First-principles data

| Compound | Symmetry | Case | Theory | Remark | Result | measured |
|---|---|---|---|---|---|---|
| SiGeSe2S2 | P21 | 2 + 2 superlattice | r²SCAN+D3(BJ) | - | average volume per atom 25.5 Å^3/atom | - |
| ordered GaP0.5As0.5 | #8 | - | GFN1-xTB (tight binding) | - | average volume per atom 23.2 Å^3/atom | - |
| Nb4PdIn intermetallic | #65 | - | DFT-r2SCAN | - | N(E) within ~0.4 eV of E_F 0.684 states/eV per atom | - |
| barium mercury oxide (BaHgO2) | #166 | - | DFT-r2SCAN | - | median photon energy hν for optical transitions 7.013 eV | - |
| TiNbCoNiCu2 | #164 | 2 + 2 superlattice | DFT (LDA) | - | theoretical VBM–CBM gap 0.00 eV | - |
| TiTaRe2Mo2 intermetallic | #6 | 2 + 2 superlattice | DFT-PBEsol | - | average volume per atom 16.3 Å^3/atom | - |
| Sb2SSe2 | - | atomically thin sheet, two layers, turned 180°, Se over Se | HSE03 | - | theoretical direct band gap 0.837 eV | - |
| Ta2Nb2Mn3Fe intermetallic | #25 | 4 + 4 superlattice | DFT-PBEsol | - | N(E) within ~0.4 eV of E_F 0.656 states/eV per atom; spin polarisation in the vicinity of the Fermi level 24.21 % | - |
| La2TeSO2 | C2/m | 4 + 4 superlattice | DFT-r2SCAN | - | enthalpy of formation -2.79 eV atom⁻¹ | - |
| Ti3Pt | Pm-3m | - | DFT-PBEsol | - | average volume per atom 15.7 Å^3/atom | Ti3Pt (Pm-3n): volume 15.91 Å³/atom (diffraction) |
| BaSrCaIn2Sb4 | #8 | 1 + 1 superlattice | DFT-r2SCAN | - | N(E) within ~0.4 eV of E_F 0.203 states/eV per atom | - |
| Li2MnCl4 | Cmmm | - | DFT-r2SCAN | doubtful | electron effective mass 1.80 m0 | - |
| Ca2VO3 | P-3m1 | - | DFT-r2SCAN | not the ground state | total magnetic moment per atom 0.50 μ_B/atom | - |
| TiW2Mn | P4/nmm | - | DFT-PBEsol | - | average volume per atom 14.3 Å^3/atom | - |
| hafnium germanide (HfGe) | #62 | - | DFT-HSE06 | - | enthalpy of formation -0.72 eV atom⁻¹ | - |
| hafnium vanadium molybdenum nitride (HfV2MoN2) | #44 | - | r²SCAN+rVV10 | - | N(E) within ~0.4 eV of E_F 0.588 states/eV per atom | - |